Calculated properties

Q: What does MACE-MPA-0 (machine-learned potential) give for wurtzite SiGe ((0001) plane strained biaxially by +2.4%)?
A: The volume is 22.7 Å³/atom.

Q: What does DFT (PBEsol) give for orthorhombic WTaSi2 in No. 26?
A: The volume is 14.6 Å³/atom.

When unstrained Ni2MnIn (Fm-3m) is measured, the volume is 13.96 Å³/atom (diffraction).
Task: estimate the DFT (PBE) result for Heusler Ni2MnIn ((001) plane strained biaxially by -1.6%).
Answer: volume 13.8 Å³/atom

As measured, AuBr (I41/amd) has a volume of 27.85 Å³/atom (diffraction).
Task: estimate the WC result for cubic gold monobromide in No. 225.
Answer: volume 22.9 Å³/atom

Q: What does DFT (LDA) give for trigonal CaCr2PAs in No. 156 (pressure: 4 GPa) (remark: doubtful)?
A: The volume is 16.2 Å³/atom.

As measured, SiC (P3m1) has a volume of 10.35 Å³/atom (diffraction).
Task: estimate the SevenNet-0 (machine-learned potential) result for 15R-silicon carbide in No. 160.
Answer: volume 10.5 Å³/atom

Q: What does MACE-MPA-0 (machine-learned potential) give for orthorhombic Ba8Bi2AsP in No. 38?
A: The volume is 41.5 Å³/atom.

In experiments on GeO2 (P42/mnm) at ambient pressure, the volume is 9.26 Å³/atom (diffraction).
Q: What does DFT (PBE) give for beta-quartz germanium oxide in No. 180 (pressure: 4 GPa)?
A: The volume is 16.1 Å³/atom.

Q: What does SevenNet-l3i5+D3(BJ) (machine-learned potential) give for Mo4S4SeTe3 in Cm?
A: The volume is 20.0 Å³/atom.

Task: estimate the MACE-MPA-0 (machine-learned potential) result for In2GaAlO6 in P-6m2.
Answer: volume 11.6 Å³/atom

When unstrained BiI (C2/m) is measured, the volume is 39.78 Å³/atom (diffraction).
Task: estimate the r²SCAN+D3(BJ) result for beta-bismuth monoiodide in No. 12 ((100) plane strained biaxially by -0.5%).
Answer: volume 40.6 Å³/atom

Experimentally, unstrained Al2Cu (I4/mcm) has a volume of 14.96 Å³/atom (diffraction).
Q: What does DFT (PBE) give for tetragonal Al2Cu in No. 139 (under uniaxial strain of -1% in the [100] direction)?
A: The volume is 14.6 Å³/atom.

Q: What does DFT (PBE) give for monoclinic B2NSb in No. 8?
A: The volume is 12.8 Å³/atom.

In the lab, unstrained LiOH (P4/nmm) shows a volume of 9.08 Å³/atom (diffraction).
Task: estimate the SevenNet-l3i5 (machine-learned potential) result for rhombohedral lithium hydroxide in No. 160 (under uniaxial strain of -4.5% in the [0001] direction).
Answer: volume 7.9 Å³/atom

Experiment gives Nb3Ge (Pm-3n) a volume of 17.25 Å³/atom (diffraction).
Task: estimate the DFT (PBEsol) result for A15 niobium-germanium in No. 223.
Answer: volume 16.6 Å³/atom

Q: What does AM05 give for CdZn3S2Te2 in Cmm2?
A: The volume is 25.0 Å³/atom.

Task: estimate the PET-OMat-S (machine-learned potential) result for orthorhombic Ag3Cu4Al5 in No. 35 (pressure: 20 GPa).
Answer: volume 13.4 Å³/atom

Q: What does PET-OMat-S (machine-learned potential) give for orthorhombic Al3PAs2 in No. 21?
A: The volume is 22.6 Å³/atom.

When unstrained RuS2 (Pa-3) is measured, the volume is 14.72 Å³/atom (diffraction).
Task: estimate the PET-OMat-S (machine-learned potential) result for pyrite-type ruthenium disulphide in No. 205 ((001) plane strained biaxially by -0.75%).
Answer: volume 14.8 Å³/atom

When SnS (Pnma) is measured, the volume is 24.31 Å³/atom (diffraction).
Task: estimate the rev-vdW-DF2 result for α-tin(II) sulfide.
Answer: volume 24.6 Å³/atom

Experimentally, unstrained H2O (R-3) has a volume of 8.32 Å³/atom (diffraction).
Task: estimate the DFT (LDA) result for tetragonal water in No. 102 (under uniaxial strain of +1.2% in the [001] direction).
Answer: volume 5.3 Å³/atom

In experiments on BaTe (Fm-3m), the volume is 42.62 Å³/atom (diffraction).
Q: What does DFT (PBEsol) give for B1 barium telluride?
A: The volume is 41.8 Å³/atom.

In the lab, unstrained CdS (F-43m) shows a volume of 24.81 Å³/atom (diffraction).
Task: estimate the DFT (PBEsol) result for zincblende cadmium(II) sulfide in No. 216 (under uniaxial strain of -1.5% in the [001] direction).
Answer: volume 24.7 Å³/atom

Task: estimate the DFT (PBE) result for monoclinic Ge2ZrTiO8 in No. 3 ((001) plane strained biaxially by -0.75%).
Answer: volume 12.0 Å³/atom